First-principles data

Within SCAN+rVV10, PbSO (#18) is found to have a volume per atom of 20.9 A^3/atom.
Within hybrid DFT (HSE06), TiAu2Zn (#123) is found to have a calculated band gap Eg of 0.00 eV.
Within DFT (r2SCAN), GaO (Immm) is found to have a lattice parameter a of 3.310 Å, a lattice parameter b of 3.949 Å, a lattice constant c of 8.243 Å, a density ρ of 5.285 g/cm³, an average distance from each atom to its closest neighbor of 1.955 Å and a shortest center-to-vertex distance in the O coordination polyhedron of 1.955 Å.
Within DFT-PBEsol, MnAlF5 (#71) (+1.6% equibiaxial strain in (100)) is found to have a magnetization M of 0.71 Bohr magnetons per atom.
Experimentally, SiO2 (P41212) has a volume of 14.40 Å³/atom (338 K, diffraction). α-cristobalite SiO2 (#92) was studied in DFT (r2SCAN), where its volume per atom equals 14.3 A^3/atom.
Sr2Ir3Rh (#166) was studied in vdW-DF-cx, where its enthalpy of formation equals -0.30 eV/atom.
Experimentally, unstrained LaFeGe3 (I4mm) has a volume of 19.01 Å³/atom (295 K, diffraction). Within r2SCAN+SOC, LaFeGe3 (I4mm) (-2.25% biaxial strain in the (001) plane) is found to have a volume per atom of 18.2 A^3/atom.
tetragonal Mn3Ga (uniaxial strain ∥ [001]: -1%) was studied in PET-OMat-S (machine-learned potential), where its min. optical phonon freq. at Γ (imag. as negative) equals 178.4 cm^-1.
ScZnAlO4 (#160) (uniaxial strain ∥ [0001]: -2.4%) was studied in DFT (LDA), where its strain energy per atom equals 4.608 meV/atom and its uniaxial normal stress (compression negative) equals -5.782 GPa.
NaZn2GaO4 (I-42m) was studied in hybrid DFT (HSE06), where its calculated band gap Eg equals 3.34 eV.
Within DFT-PBEsol, Mg2Be4S3Se3 (P3m1) is found to have a hole effective mass (harmonic mean over directions) of 0.537 m_e, a polycrystalline shear modulus in the Voigt-Reuss-Hill approximation of 31.38 GPa, a modulus of elasticity (Hill average) of 82.07 GPa, a C11 of 119.2 GPa and a C12 of 45.87 GPa.
Within DFT-PBEsol, MgSc2InN (#123) is found to have a bulk modulus K of 103 GPa.